Computed values

At the HSE06 hybrid DFT level, RbLiCaSe2 (I-4m2) shows an atomic volume of 31.3 Å^3/atom. At the rVV10 level, ZrWSe4 (P2/m, #10) shows a calculated density of 7.040 g/cm^3, a mean nearest-neighbor separation of 2.628 Å, a unit cell dimension a of 6.212 Å, a lattice parameter b of 3.588 Å, a lattice parameter c of 6.253 Å and a ∠(a, c) of the conventional cell of 90.12 °. At the PET-OMat-S (machine-learned potential) level, Y2PtAg (Amm2, #38) (remark: without LO-TO splitting) shows a highest optical phonon frequency at Γ of 175 cm^-1. At the PET-MAD-S 1.6 (machine-learned potential) level, Cs2KSc3Te6 (C2/m) shows a lowest q = 0 optical phonon frequency ν_opt (minus sign if imaginary) of 54.74 cm^-1. At the vdW-DF2 level, KBeAs (P-6m2, #187) shows a single-crystal elastic constant C13 of 6.94 GPa, a single-crystal elastic constant C33 of 62.19 GPa, a single-crystal elastic constant C44 of 15.98 GPa, a Voigt-Reuss-Hill Poisson ratio ν_VRH of 0.199, a polycrystalline longitudinal sound velocity of 5.152 km s⁻¹ and an aggregate shear-wave velocity VS of 3.157 km s⁻¹. According to r2SCAN-L, Sr2N2Cl (C2/c, #15) (remark: doubtful: it includes the strain energy of another functional's geometry) has a formation energy per atom of -1.33 eV per atom. At the PET-OMat-S (machine-learned potential) level, Na3LaAc2Te6 (C2/m, #12) shows a shear modulus (VRH average) of 13.51 GPa, a VRH-averaged elastic modulus E of 34.21 GPa, a maximum phonon frequency at Γ (simulation cell) of 140.1 cm^-1, a mixing enthalpy with respect to R-3m NaAcTe2 and R-3m NaLaTe2 of 1.560 meV atom⁻¹, a Voigt-Reuss-Hill Poisson ratio ν_VRH of 0.266 and a polycrystalline longitudinal sound velocity of 2.807 km s⁻¹. According to DFT (PBEsol), V2CIn (P6_3/mmc, #194) has a lowest q = 0 optical phonon frequency ν_opt (minus sign if imaginary) of 69.72 cm^-1. At the DFT-LDA level, LaAg2Ga2 (I4/mmm, #139) shows a lowest q = 0 optical phonon frequency ν_opt (minus sign if imaginary) of 52.36 cm^-1. According to r2SCAN+SOC, AgCu5 (R32, #155) has a formation energy per atom of 0.09 eV per atom. At the rVV10 level, As (R-3m, #166) shows an atomic volume of 29.1 Å^3/atom. Measurements on As (Cmce) find a volume of 22.13 Å³/atom (diffraction). At the DFT (PBEsol) level, Cd4Zn2S3Se3 (P3m1, #156) (remark: doubtful) shows a direction-averaged optical dielectric constant of 7.043 and a mean long-wavelength refractive index of 2.654. At the r2SCAN meta-GGA level, Sr2GeO4 (Ama2, #40) shows an atomic volume of 15.5 Å^3/atom. According to HSE06 hybrid DFT, Sr2RuAlO6 (Fm-3m) (+0.5% biaxial strain in the (001) plane) (remark: not the ground state) has an atomic volume of 11.4 Å^3/atom. According to r2SCAN+rVV10, GeTeI (P-1, #2) has an atomic volume of 36.4 Å^3/atom. At the DFT (PBEsol) level, Ru5Cu (P-62m, #189) (remark: without LO-TO splitting) shows a highest optical phonon frequency at Γ of 262 cm^-1.